MgHg4STe4 (I-4m2), (100) surface, 4.5 Å film | N12-SX | computed band gap: 1.55 eV
ordered BaCd<sub>0.5</sub>Zn<sub>0.5</sub>OS (P3m1, #156), (11-20) facet, 10.2 Å film | DFT (r2SCAN) | computed band gap: 2.69 eV
Ga<sub>4</sub>Mn<sub>3</sub> (R-3m, #166), (10-11) facet, 10.6 Å film | hybrid DFT (HSE06) | computed band gap: 0.00 eV
GaInTe<sub>3</sub> (C2, #5), (100) facet, 19.1 Å film | HISS+SOC (remark: doubtful: the cell's symmetry or starting geometry may have kept it from a lower structure) | computed band gap: 1.15 eV
SrBiO3 (R3) | PBEsol+D3(BJ) | computed band gap: 1.29 eV
MgScZr<sub>2</sub>, (110) slab, about 9 Å thick | hybrid DFT (HSE06) | computed band gap: 0.00 eV
Pt5Au (P4/mmm), (110) surface, 5.9 Å film | r2SCAN+SOC | computed band gap: 0.00 eV
ThNCl (P4/nmm) | hybrid DFT (HSE06) | computed band gap: 3.70 eV [expt.: band gap = 3.79 eV (UV-vis diffuse reflectance)]
ordered Hf<sub>0.6</sub>Ti<sub>0.4</sub>N (I4/mmm, #139), (110) facet, 8.8 Å film | mBEEF | computed band gap: 0.00 eV
Te<sub>3</sub>Zr (P2<sub>1</sub>/m, #11), two-dimensional structure, 3 layers | SCAN+rVV10 | computed band gap: 0.00 eV [expt.: bulk Te3Zr (monoclinic, P21/m): band gap = 0 eV (a metal, no gap)]
Ge<sub>6</sub>TaTi<sub>2</sub> (C222, #21), (001) facet, 6.7 Å film | HISS | computed band gap: 0.00 eV
F<sub>6</sub>LiV (C2/m, #12), (100) facet, 11.3 Å film | LAK | computed band gap: 3.26 eV
Ba<sub>4</sub>O<sub>3</sub>S (P-43m, #215) | DD-r2SCANH | computed band gap: 4.47 eV
Mo<sub>6</sub>Nb<sub>2</sub>W (C2/m, #12), (100) facet, 12.1 Å film | hybrid DFT (HSE06) | computed band gap: 0.00 eV
Ca<sub>2</sub>CoNNa (P4/mmm, #123) | AM05 | computed band gap: 0.00 eV
MnRh<sub>3</sub>Sc<sub>2</sub> (Cmmm, #65) | DFT (r2SCAN) | computed band gap: 0.00 eV